Calculated properties

We ran HSE06 on intermetallic TaV2Ni6Zn3 [Cmmm, No. 65] and found that its calculated band gap is 0.00 eV.
When the hafnium vanadium tin oxide HfVSn2O8 [Immm, No. 71] is calculated with PBEsol, the calculated band gap is 0.00 eV.
We ran LDA on the lead cadmium sulfide Pb5CdS6 [P-3m1, No. 164] and found that its calculated band gap is 0.40 eV.
When the (110) surface plane of beryllium cadmium oxide BeCdO2 [I-42d, No. 122] (8.2 Å film) is calculated with HSE06, the calculated band gap is 3.11 eV.
When the (001) surface plane of KAsF6 (potassium hexafluoroarsenate) [C2/m, No. 12] (4.2 Å film) is calculated with HSE12, the calculated band gap is 9.34 eV.
We ran HISS+SOC on a 2D form of ordered Hf0.5Ti0.5S0.5Se1.5 [Pm, No. 6] (1 layer) and found that its calculated band gap is 0.84 eV.
We ran HSE06 on the intermetallic Y2ScCu3 (101) surface [P4/mmm, No. 123] (15.9 Å film) and found that its calculated band gap is 0.00 eV.
When the (110) surface of BaAs2Te2Se6 [P-1] (4.3 Å film) is calculated with HSEsol, the calculated band gap is 1.81 eV.
When Hf2ZrTaS8 [C2/m] is calculated with HSE06+D3(BJ), the calculated band gap is 0.00 eV.
When the (10-10) surface plane of zirconium palladium antimonide ZrPd2Sb [P6_3/mmc, No. 194] (11.5 Å film) is calculated with BEEF-vdW, the calculated band gap is 0.00 eV.
We ran HSE06 on Si3C2Ge [Cm] and found that its calculated band gap is 0.00 eV.
When intermetallic MgAuZn2 [I-4m2, No. 119] is calculated with HSE06, the calculated band gap is 0.00 eV.
When the (110) surface of ScHf4Rh5 [P4/mmm] (4.6 Å film) is calculated with HSE06, the calculated band gap is 0.00 eV.
When the NaCl-type scandium arsenide (001) surface (10.8 Å film) is calculated with r2SCAN+SOC, the calculated band gap is 0.00 eV. In the lab, bulk ScAs (Fm-3m) shows a band gap of 0 eV (metallic, no gap).
When the (100) surface plane of cesium thallium niobium telluride CsTl2NbTe4 [I-42m, No. 121] (20.5 Å film) is calculated with HSE06, the calculated band gap is 1.86 eV.
We ran BEEF-vdW on the intermetallic SrNiCu2Ga4 (10-10) surface [R-3m, No. 166] (5.9 Å film) and found that its calculated band gap is 0.00 eV.
We ran HSE12 on the ordered CuIn0.5Al0.5Se2 (100) surface [I-42m, No. 121] (5.7 Å film) and found that its calculated band gap is 1.97 eV.
When the ordered In0.5Ga0.5S (010) surface [P2_1/m, No. 11] (5.5 Å film) is calculated with GW (G₀W₀@PBEsol), the calculated band gap is 3.53 eV.
We ran HSE06 on a 2D form of ordered Sn0.5Ge0.5S0.5Te0.5 [Pm, No. 6] (2 layers) and found that its calculated band gap is 0.49 eV.
We ran r2SCAN+D3(BJ) on In2Se5 [Cc] and found that its calculated band gap is 1.43 eV.
We ran LDA on the RbClF (110) surface [I4/mmm, No. 139] (8.4 Å film) and found that its calculated band gap is 3.14 eV.
We ran HSE06 on PtNi2CuAl4 [P4mm] and found that its calculated band gap is 0.00 eV.
When the (010) surface plane of SrZnO2 (strontium zinc oxide) [Pnma, No. 62] (8.3 Å film) is calculated with HSE12, the calculated band gap is 3.40 eV. In the lab, SrZnO2 (Pnma) shows a band gap of 3.95 eV (nanostructure, optical absorption edge).
We ran optPBE-vdW on intermetallic TaNb2Al [P4/mmm, No. 123] and found that its calculated band gap is 0.00 eV.